PET-OMAD-S (machine-learned potential) run on tetragonal Ta-Ir compound TaIr [P4/mmm], +0.5% [100] uniaxial strain finished: volume = 15.6 Å³ per atom; vs experiment: unstrained TaIr (Pmma): volume 15.47 Å³/atom (diffraction)
SevenNet-0 (machine-learned potential) run on cubic Ba-Cu compound Ba4Cu [Pm-3m] finished: volume = 51.0 Å³ per atom
r2SCAN+D3(BJ) run on trigonal Hf2TaSe4Te2 [P3m1] finished: volume = 25.8 Å³ per atom
MACE-MPA-0+D3(BJ) (machine-learned potential) run on tetragonal Na2O (sodium oxide) [P42/mnm] finished: volume = 16.1 Å³ per atom; vs experiment: Na2O (Fm-3m): volume 14.25 Å³/atom (diffraction)
DFT (PBEsol) run on LiTiIrSn [F-43m] finished: volume = 15.2 Å³ per atom
HSE06 hybrid DFT run on tetragonal ordered K0.25Rb0.75SrBi [I4mm], (001) in-plane biaxial strain of +1.2% finished: volume = 48.4 Å³ per atom
r2SCAN meta-GGA run on rhombohedral Zr2N (zirconium nitride) [R-3m] finished: volume = 16.4 Å³ per atom
r2SCAN+SOC run on orthorhombic W-Ru-Ag compound WRu2Ag [Ama2] finished: volume = 14.7 Å³ per atom
HISS run on rhombohedral Mg-Rh compound MgRh5 [R32], under 12 GPa pressure finished: volume = 13.1 Å³ per atom
HSE06 hybrid DFT run on monoclinic Si6CGe5 [C2] finished: volume = 19.0 Å³ per atom
MS-PBEl run on tetragonal Zr3C2N [I4/mmm] finished: volume = 12.8 Å³ per atom
r2SCAN meta-GGA run on tetragonal CsNaHgS2 (cesium sodium mercury sulfide) [I-4m2] finished: volume = 28.1 Å³ per atom
BEEF-vdW run on orthorhombic Ti-Cu-Al compound Ti2CuAl [Pmmm] finished: volume = 15.3 Å³ per atom
DFT (PBEsol) run on orthorhombic TeSeO4 [C2221] finished: volume = 14.2 Å³ per atom; vs experiment: TeSeO4 (P1): volume 15.14 Å³/atom (diffraction)
DFT-LDA run on In3Ga2As5 [R3m], +3% biaxial strain in the (0001) plane finished: volume = 26.6 Å³ per atom
DFT (PBEsol) run on monoclinic La2Al2Se (lanthanum aluminum selenide) [C2/m] finished: volume = 25.8 Å³ per atom
AM05 run on Ir2NiCuAl4 [Cmmm] finished: volume = 12.8 Å³ per atom
DFT-LDA run on monoclinic GaAlS2Se [Cm], +1.2% [010] uniaxial strain finished: volume = 21.8 Å³ per atom
HSE06 hybrid DFT run on tetragonal Mg-Mn-Sn compound MgMnSn [P4/nmm] finished: volume = 22.1 Å³ per atom
rigid-ion Morse (force field) run on rhombohedral ScCuO2, -2.4% [0001] uniaxial strain finished: volume = 12.6 Å³ per atom; vs experiment: unstrained ScCuO2 (R-3m): volume 12.75 Å³/atom (diffraction)
r2SCAN meta-GGA run on tetragonal Hf-Ru-Ni compound Hf2RuNi [P4/mmm] finished: volume = 16.4 Å³ per atom
optB88-vdW run on NiSi2 [Fm-3m], +3% uniaxial strain along [110] finished: volume = 13.7 Å³ per atom; vs experiment: unstrained NiSi2 (Fm-3m): volume 13.17 Å³/atom (diffraction)
r2SCAN meta-GGA run on Cd2SiO4 [C2/m] finished: volume = 10.8 Å³ per atom
r2SCAN meta-GGA run on rhombohedral ordered Mg0.2Cd0.2Zn0.6Se [R3m] finished: volume = 24.6 Å³ per atom